Computed values

DFT-LDA gives the CoFe(110) surface in Pm-3m (3.9 Å thin film) a work function Φ of 5.2 eV. PBE0@PBE predicts that the HfSiC2(11-20) surface in R3m (8.2 Å thin film) has an ionization potential (IP) of 4.5 eV. PET-OMat-S (machine-learned potential) predicts that TiSnSe4 in Imma has an enthalpy of formation of -0.7 eV/atom. GGA-PBE gives TiAl3O6 in R3 (remark: doubtful) an electronic DOS in a window of about ±0.4 eV centered on the Fermi energy of 0.320 states/eV per atom and an electron spin polarization in an energy window around EF of 98.85 %. GGA-PBE gives the (11-20) surface of BeZnSe2 in P3m1 (5.8 Å film) an E_surf of 0.3 J m⁻². In experiments on undoped CdSe0.2Te0.8 (alloy, F-43m), the band gap is 1.43 eV (photoluminescence). HSE06@PBE predicts that a neutral vacancy on the tellurium sublattice (site 3 of 4) in ordered CdSe0.2Te0.8 in Cm (supercell of 30 atoms) has a computed largest energy gap near the Fermi level of 1.060 eV and a computed energy of the lowest unoccupied state relative to the highest occupied state of 1.060 eV. GGA-PBE gives a neutral vacancy on the scandium sublattice in ScNbSi4 in I4/mmm (supercell of 24 atoms) an electronic DOS in a window of about ±0.4 eV centered on the Fermi energy of 0.489 states/eV per atom. GGA-PBEsol gives the CoNiSi4(100) surface in Pmmn (5.6 Å thin film) an electronic DOS in a window of about ±0.2 eV centered on the Fermi energy of 0.492 states/eV per atom. rev-vdW-DF2 gives CoSnCl6 in R3 an enthalpy of formation of -0.9 eV/atom. revPBE gives Rb3Ag2AuC6N6 in P-1 a mean atomic volume of 29 A^3/atom. GGA-PBE gives the orthorhombic ZnSiN2(100) surface in Pna21 (13.2 Å thin film) a ⟨dNN⟩ of 1.786 Å, a separation of the film's two opposite outermost atomic planes of 11.71 Å and a minimum distance between any two atoms of 1.650 Å. GGA-PBE gives pentlandite-type FeCo8S8 a mean atomic volume of 14 A^3/atom. PET-MAD-S 1.6+D3(BJ) (machine-learned potential) gives GaAl2P3 in P3m1 an enthalpy of formation of -0.7 eV/atom. Experiment gives SnS2 (P-3m1) an ionisation energy of 6.44 eV (single crystal, 300 K, slight surface contamination, possible band bending, XPS). PBE+D3(BJ) predicts that a sheet of 4H-SnS2 in P63mc (1 layer) has an ionization potential (IP) of 6.8 eV. PBE+D3(BJ) gives Bi4AsTe3SeBr in Cm a formation energy referenced to the C2/m phases of Bi4AsTe4Br and Bi4AsSe4Br of 5.605 meV/atom. GGA-PBEsol gives a neutral vacancy on the gallium sublattice (site 3 of 4) in Ga4Al3As7 in Cm (supercell of 42 atoms) (remark: doubtful) a total magnetic moment per cell of 1 Bohr magnetons. GGA-PBEsol gives the NiPt(11-20) surface in P-6m2 (9.4 Å thin film) an electronic DOS in a window of about ±0.2 eV centered on the Fermi energy of 1.610 states/eV per atom, an electron spin polarization in an energy window around EF of -59.56 % and a largest on-site spin moment of 0.813 Bohr magnetons. PBE+D3(BJ) predicts that the hexagonal Na3P(0001) surface (13.3 Å thin film) has a computed smallest direct gap of 0.458 eV. GGA-PBEsol gives a (101) slab of Ni2TlS2 (~7 Å thick, outermost S replaced by Se) a ⟨dNN⟩ of 2.341 Å, a thickness between the outermost atoms of 6.191 Å and a distance from a substituted site to the nearest host atom in the film of 2.249 Å. GGA-PBEsol gives the ordered In0.25Ga0.25Al0.5P(11-20) surface in R3m (3.9 Å thin film) an EA of 3.8 eV. GGA-PBEsol gives LaPd2Ga3 in P6/mmm an electronic DOS in a window of about ±0.4 eV centered on the Fermi energy of 0.426 states/eV per atom. GGA-PBEsol predicts that PdNi in C2/m has an a-axis lattice constant of 8.772 Å, a unit cell dimension b of 2.661 Å, a unit cell dimension c of 4.438 Å, a mass per unit volume of 10.88 g/cc, a ⟨dNN⟩ of 2.510 Å and a conventional unit-cell parameter β of 103.4 degrees. Measurements on bulk FeSb2 (marcasite, orthorhombic Pnnm) find a band gap of 0.03 eV (single crystal, four-probe resistivity). r²SCAN predicts that the FeSb2(010) surface in Pnnm (6.4 Å thin film) (remark: doubtful) has a computed band gap Eg of 0.0 eV. GGA-PBEsol gives a selenium dopant on a chlorine site in Sr2H2ClBr in P4mm (1 out of 4) a total magnetic moment per cell of 0.926 Bohr magnetons and a largest on-site spin moment of 0.227 Bohr magnetons.